Simulation summary

Formula; Space group; Functional; Atomic volume [A^3/atom]; measured
Cu3SbS3; R3c; r2SCAN; 19.1; Cu3SbS3 (I-43m): volume 19.51 Å³/atom (diffraction)
Th₂PN₂; C2/m; r2SCAN; 21.2; -
NaC4PO3; Aem2; r²SCAN+rVV10; 11.9; -
LiAu₂P; I4₁/amd; r²SCAN+rVV10; 19.7; -
ordered Rb₀.₅Li₀.₅AuS; Cmme; r²SCAN+rVV10; 23.0; -
NaCuSe; P6₃mc; r2SCAN; 22.6; NaCuSe (P4/nmm): volume 19.11 Å³/atom (diffraction)
Ca₂Ni₃F₁₅; P1; r²SCAN+U; 12.4; -
NiCoCl₄; Imma; r²SCAN+U+rVV10; 20.3; -
Li₉Al; C2/m; PBE; 18.4; -
RhVO4; I41md; r2SCAN; 10.1; -
K₂Na₂SiSe₄; Ccc2; r²SCAN+rVV10; 28.5; -
Sr₃CrO₅; Pmmn; r²SCAN+U; 13.9; -